With SevenNet-0 (machine-learned potential), we obtain for Nb5TaC3N3 (No. 157) (1 + 1 superlattice) a G_VRH of 97.39 GPa, a Hill Young's modulus E_H of 262.4 GPa, a Γ-point frequency of the computational cell's topmost phonon branch of 640.0 1/cm, a ν (Hill average) of 0.347, a longitudinal sound velocity v_l (polycrystalline) of 6.836 km/s and a v_t (polycrystal) of 3.305 km/s.
With PBE+D3(BJ), we obtain for a nanosheet of ordered GaSe0.5S0.5 (two layers, turned 180°, S over Se) a cell parameter a of 3.676 angstrom, an average nearest-neighbour interatomic distance of 2.409 angstrom, a geometric thickness (center to center of the outermost atoms) of 13.17 angstrom and an interlayer separation d (center to center) of 8.443 angstrom.
With PBE+D3(BJ), we obtain for WTaS2Se2 (No. 6) a cell volume per atom of 19 Å3/atom.
Calculations on Zn2AuAgCo4 (No. 11) (2 + 2 superlattice) with DFT-LDA yield a cell volume per atom of 12 Å3/atom.
With PET-OMat-S (machine-learned potential), we obtain for Cu2TlInSe2S2 (P-4) (2 + 2 superlattice) a K_0 of 53 GPa.
With PET-OMAD-S (machine-learned potential), we obtain for zinc blende GaAs an empirical-model Hv of 5.653 GPa, a longitudinal sound velocity v_l (polycrystalline) of 4.634 km/s, a v_t (polycrystal) of 2.661 km/s and a Debye temperature from elastic constants of 310.7 K. Measurements on GaAs (F-43m) find a microindentation hardness of 7.5 GPa, a longitudinal speed of sound of 5.2 km/s (293 K), a transverse speed of sound of 3.35 km/s (300 K) and a Debye temperature of 344 K (cubic).
With DFT-LDA, we obtain for NbSbTe8 (No. 89) (1 + 1 superlattice) a density of states within about 0.4 eV of the Fermi energy of 0.407 states/eV per atom.
Calculations on ordered Cs0.25K0.25Na0.5Au (No. 47) (3 + 3 superlattice) with MACE-MPA-0 (machine-learned potential) yield a ΔH_f of -0.3 eV/atom.
With revPBE, we obtain for NiCoFe2Be2Si2 (No. 115) (2 + 2 superlattice) a density of states within about 0.4 eV of the Fermi energy of 0.371 states/eV per atom.
With DFT-LDA, we obtain for K2TeCl6 (No. 225) a cell volume per atom of 26 Å3/atom. Experiment gives it a volume of 28.96 Å³/atom (diffraction).
Calculations on ordered K0.5Na0.5HO (No. 6) with GW (G0W0 from PBE) yield a calculated band-gap energy of 5.6 eV.
Calculations on PtAg (No. 123) (1 + 1 superlattice) with DFT (PBE) yield a calculated band-gap energy of 0.0 eV.
Calculations on a nanosheet of WSSe (two layers, turned 180°, S over W) with PBE+D3(BJ) (remark: doubtful) yield a CBM depth below vacuum of 3.3 eV.
Calculations on a nanosheet of Bi2SeTe2 (two layers, parallel, Te over Se) with HSE06@PBE (remark: doubtful) yield a CBM depth below vacuum of 5.0 eV.
With B3LYP, we obtain for ordered SrZr0.5Ti0.5O3 (No. 123) (1 + 1 superlattice) a calculated band-gap energy of 3.6 eV.
Calculations on AlSc2N3 (No. 139) with DFT (PBEsol) yield a ΔH_f of -1.7 eV/atom.
Calculations on cubic HfO2 (Fm-3m) with DFT (PBEsol) yield a cell volume per atom of 11 Å3/atom. Experiment gives HfO2 (Fm-3m) a volume of 11.15 Å³/atom (diffraction).
With PBE+D3(BJ), we obtain for SnZrSe4 (No. 10) a mass density of 5.784 g/cm^3, an average nearest-neighbour interatomic distance of 2.697 angstrom, a cell parameter a of 5.974 angstrom, a unit-cell edge length b of 3.772 angstrom, a unit-cell parameter c of 6.705 angstrom and a lattice parameter β (conventional cell) of 92.20 deg.
With HSE06 hybrid DFT, we obtain for a nanosheet of VS2 a largest single-site spin moment (m_max) of 1.145 μB.
With DFT (PBE), we obtain for MgCuCo2N (P4/mmm) (2 + 2 superlattice) a mass density of 6.069 g/cm^3, a cell parameter a of 4.103 angstrom and a unit-cell parameter c of 14.29 angstrom.
Calculations on ordered Sn0.5Ge0.5SSe (No. 156) (1 + 1 superlattice) with r2SCAN+D3(BJ) yield an elastic stiffness coefficient c44 of 9.29 GPa and a ν (Hill average) of 0.251.
With PET-MAD-S 1.6 (machine-learned potential), we obtain for CrV (No. 123) (3 + 3 superlattice) a cell volume per atom of 12 Å3/atom.
Calculations on Nb2CN (P-6m2) (4 + 4 superlattice) with MACE-MPA-0 (machine-learned potential) yield a cell volume per atom of 11 Å3/atom.
Calculations on a nanosheet of MoSeTe (two layers, parallel, Se over Te) with PBE+D3(BJ) yield a cell parameter a of 3.389 angstrom, an average nearest-neighbour interatomic distance of 2.599 angstrom, a geometric thickness (center to center of the outermost atoms) of 10.79 angstrom and an interlayer separation d (center to center) of 7.290 angstrom.